{"compound": "WMoO6", "space_group": "No. 25", "method": "PBE0@PBE", "calculated band-gap energy [eV]": 2.44}
{"compound": "HfGeSi4N8", "space_group": "No. 160", "method": "LDA", "lattice parameter a [Å]": 5.656, "lattice constant c [Å]": 14.06, "mass per unit volume [g/cm^3]": 6.083, "mean NN distance [Å]": 1.852, "min. Hf–1NN distance [Å]": 2.054, "longest Hf bond length in the first coordination shell [Å]": 2.091}
{"compound": "rock-salt InN", "space_group": "Fm-3m", "method": "LDA", "calculated band-gap energy [eV]": 0.20, "lab value": "InN (P63mc): band gap = 0.7 eV (300 K, direct)"}
{"compound": "C15 NbCr2", "space_group": "No. 227", "system": "under biaxial strain of +2% in the (001) plane", "method": "PBE", "density of electronic states g(E) within roughly 0.2 eV on either side of the Fermi level [states/eV per atom]": 1.090, "total energy per atom referenced to zero strain [meV atom⁻¹]": 7.008, "average in-plane stress (σxx + σyy)/2 (tensile > 0) [GPa]": 4.301}
{"compound": "PbGa2Te4", "space_group": "No. 119", "method": "PBEsol", "softest optical mode frequency at q = 0 (negative if unstable) [cm^-1]": -83.19}
{"compound": "Pd2Si", "space_group": "P63/mmc", "system": "at 20 GPa", "method": "r2SCAN", "volume per atom [A^3/atom]": 13.0, "lab value": "Pd2Si (P-62m) at ambient pressure: volume = 13.94 Å³/atom (diffraction)"}
{"compound": "Ru2Co", "space_group": "Fmmm", "method": "r2SCAN", "net magnetic moment μ [μB per atom]": 1.25}
{"compound": "Ga2NP", "space_group": "P-6m2", "method": "LDA", "remark": "doubtful", "density of electronic states g(E) within roughly 0.2 eV on either side of the Fermi level [states/eV per atom]": 0.063}
{"compound": "TaTi4C5", "space_group": "No. 166", "system": "+1.5% strain applied along the [0001] axis", "method": "GFN1-xTB (tight binding)", "volume per atom [A^3/atom]": 9.4}
{"compound": "FeNiB2", "space_group": "No. 38", "system": "under biaxial strain of -2.4% in the (001) plane", "method": "PBE", "density of electronic states g(E) within roughly 0.2 eV on either side of the Fermi level [states/eV per atom]": 0.398, "average vF [10⁵ m/s]": 3.402, "spin polarization near EF [%]": 5.00, "maximum atom-resolved spin moment [μB]": 1.143, "total energy per atom referenced to zero strain [meV atom⁻¹]": 14.18, "average in-plane stress (σxx + σyy)/2 (tensile > 0) [GPa]": -12.00}
{"compound": "Ta2WSi6", "space_group": "No. 21", "method": "PET-OMat-S (machine-learned potential)", "B0 [GPa]": 195}
{"compound": "InGaSe2", "space_group": "No. 130", "method": "r2SCAN+rVV10", "remark": "doubtful: it includes the strain energy of another functional's geometry", "formation energy from the elements [eV per atom]": -0.62}